Compound & Symmetry & measured & Theory & Remark & Result \\
\hline
Sc$_{2}$O$_{2}$S & #164 & - & DFT-r2SCAN & - & B$_{0}$ 149 GPa \\
ZrPdP & #189 & - & DFT-r2SCAN & - & σ$_{abs}$/V for a small spherical nanoparticle in water at λ = 400–700 nm 12 μm²/μm³; σ$_{abs}$/V for a small spherical nanoparticle in water at λ = 700–1350 nm 5.9 μm²/μm³ \\
C$_{14}$H$_{30}$N$_{4}$O$_{10}$ & #2 & - & r²SCAN + spin-orbit coupling & - & r2SCAN+SOC band gap 3.51 eV \\
TmRh3C & #221 & - & DFT-r2SCAN & - & free-carrier plasma energy without interband screening 1.79 eV; lowest plasmon energy 12.06 eV; α$_{s}$ (opaque sample) 47 %; visible light transmittance of a 10 nm film 16 %; average interband ε₂ between 800 and 2500 nm 26 \\
RbLiHgF$_{6}$ & #149 & - & DFT-r2SCAN & - & hole eff. mass (ab plane) 19 m_e \\
C$_{7}$H$_{7}$N$_{13}$O$_{7}$ & #2 & - & r²SCAN+rVV10 & - & average C Bader charge 1.03 e; average H Bader charge 0.58 e; average O Bader charge -0.62 e; average N Bader charge -0.53 e \\
Al$_{3}$Si & #221 & - & DFT-r2SCAN & - & distance between nearest aluminum atoms 2.79 Å; nearest-neighbour bond length d(Al–Si) 2.79 Å \\
Ni3Ge2O5(OH)4 & P31m & - & r²SCAN+U+rVV10 & - & nearest-neighbour bond length d(O–H) 0.96 Å; nearest-neighbour bond length d(Ge–O) 1.72 Å; nearest-neighbour bond length d(Ni–O) 2.03 Å \\
Zr2CoP & P21/m & - & DFT-r2SCAN & metallic, and in good metals electrons carry most of the heat & bulk/shear modulus ratio 1.72; compressional wave velocity 6.26 km/s; speed of sound (transverse waves) 3.58 km/s; Debye-averaged speed of sound 3.98 km/s; θ$_{D}$ 463 K; κ$_{ph}$,min 1.1 W/(m·K) \\
Li3AuSe2 & Ibam & - & DFT-r2SCAN & - & effective mass of electrons along the crystallographic a axis 0.39 m_e; electron mass parallel to the c-axis 0.47 m_e; effective electron mass in the b direction 0.54 m_e \\
Ir2Cu3Zn4 & C2/m & - & DFT-r2SCAN & - & unscreened plasma frequency 5.17 eV; root-mean-square Fermi velocity 6.35 ×10⁵ m/s; λ × ρ$_{0}$ 13.0 ×10⁻¹⁶ Ω m²; lowest free-carrier plasma energy 3.49 eV; largest principal plasma frequency 6.11 eV; product of bulk resistivity and mean free path (ρ$_{0λ}$) along the optimal axis 9.93 ×10⁻¹⁶ Ω m² \\
Ta$_{2}$PtAl & #99 & - & DFT-r2SCAN & - & electric field gradient (EFG) V$_{zz}$ at aluminum nuclei -0.95 ×10²¹ V/m²; quadrupole asymmetry parameter for aluminum 0.00; magnitude of the Al quadrupole coupling constant 3.36 MHz; highest zero-field quadrupole resonance frequency of the Al nuclei 1.01 MHz \\
Np2AuSb4 & P-4m2 & - & r²SCAN+rVV10 & - & nearest-neighbour bond length d(Au–Sb) 2.72 Å; distance between nearest antimony atoms 3.11 Å; nearest-neighbour bond length d(Np–Sb) 3.20 Å \\
ScZrPd$_{2}$ & #63 & - & DFT-r2SCAN & - & electric field gradient (EFG) V$_{zz}$ at scandium nuclei -0.59 ×10²¹ V/m²; quadrupole asymmetry parameter for scandium 0.15; magnitude of the Sc quadrupole coupling constant 3.14 MHz; highest zero-field quadrupole resonance frequency of the Sc nuclei 0.670 MHz; electric field gradient (EFG) V$_{zz}$ at zirconium nuclei -1.32 ×10²¹ V/m²; quadrupole asymmetry parameter for zirconium 0.60 \\
MgRh$_{4}$Se$_{8}$ & #216 & - & DFT-r2SCAN & - & Re(ε) at 633 nm 12; imaginary part of the dielectric constant at a wavelength of 633 nm 12 \\
CaLa$_{2}$Pd & #62 & - & DFT-r2SCAN & - & formation enthalpy -0.41 eV/atom \\
YbNb(BO$_{3}$)$_{2}$ & #148 & - & DFT-r2SCAN & - & ε″ (interband, 0.5 eV) 3.6; ε″ (interband, 0.75 eV) 0.86; ε″ (interband, 1 eV) 1.2; ε″ (interband, 1.25 eV) 0.24; ε″ (interband, 1.5 eV) 0.28; ε″ (interband, 2 eV) 0.09 \\
C$_{8}$H$_{8}$N$_{2}$O$_{4}$S$_{2}$ & #2 & - & r²SCAN+rVV10 & - & ΔE$_{hull}$ 323 meV/atom; cohesive energy E$_{c}$ 4.73 eV/atom; theoretical density 1.71 g/cc \\
Na$_{2}$RaSnS$_{4}$ & #121 & - & r²SCAN+rVV10 & - & effective mass of electrons in the (001) plane 0.37 m_e; electron mass parallel to the c-axis 0.38 m_e \\
Ca3In2Ge3 & Cmcm & - & DFT-r2SCAN & - & g(E$_{F}$) 0.27 per eV per atom \\
Ba$_{2}$CrTaS$_{6}$ & #225 & - & DFT-r2SCAN & - & mean energy of the filled sulfur 3p states measured from the valence band edge -2.68 eV \\
La6SnAs2Se3 & C2/m & - & r²SCAN+rVV10 & - & formation enthalpy -1.93 eV/atom \\
Cu$_{3}$Au & #59 & - & DFT-r2SCAN & - & Re(ε) at 633 nm -12; imaginary part of the dielectric constant at a wavelength of 633 nm 14 \\
AgZn$_{3}$Al$_{2}$ & #26 & - & DFT-r2SCAN & - & lightness (L*) 93; a* coordinate in CIELAB color space 0.00; colour coordinate b* 0.00; colour coordinate C* (CIELAB) 1 \\
SrRhGa$_{2}$ & #62 & - & DFT-r2SCAN & - & electric field gradient (EFG) V$_{zz}$ at gallium nuclei 9.51 ×10²¹ V/m²; quadrupole asymmetry parameter for gallium 0.51; magnitude of the Ga quadrupole coupling constant 39.3 MHz; highest zero-field quadrupole resonance frequency of the Ga nuclei 20.5 MHz \\
V$_{2}$CuAl & #11 & - & DFT-r2SCAN & - & σ$_{abs}$/V for a small spherical nanoparticle in water at λ = 400–700 nm 10 μm²/μm³; σ$_{abs}$/V for a small spherical nanoparticle in water at λ = 700–1350 nm 4.5 μm²/μm³ \\
Yb$_{3}$Ag$_{2}$ & #127 & - & DFT-r2SCAN & - & C11 64.5 GPa; C12 29.8 GPa; C13 37.2 GPa; C33 50.4 GPa; C44 26.8 GPa; C66 19.3 GPa \\
NbMn$_{2}$B$_{4}$ & #71 & - & DFT-r2SCAN & - & average interband ε₂ between 800 and 2500 nm 33 \\
CuSbSe$_{2}$ & #6 & CuSbSe2 (Pnma): Young's modulus 53 GPa & r²SCAN+rVV10 & - & modulus of rigidity 17.7 GPa; tensile modulus 45.0 GPa; Poisson coefficient 0.27; theoretical density 5.69 g/cc; inverse volume compressibility 23.7 GPa; A^U 2.8 \\
NbMoGe & Pnma & - & DFT-r2SCAN & - & atomic volume 16.1 A^3/atom \\
NbNi$_{14}$Zn & #123 & - & r²SCAN + spin-orbit coupling & - & orbital contribution to the Nb magnetic moment with spins oriented along the c axis -0.004 Bohr magnetons; Nb orbital magnetic moment (spin quantization axis along a) -0.004 Bohr magnetons \\
KLiTl2Cl8 & I-4 & - & DFT-HSE06 & - & computed direct gap E$_{g}$^dir 3.34 eV; computed band-gap energy (incl. SOC) 3.33 eV; computed lowest direct energy gap with spin–orbit effects 3.33 eV \\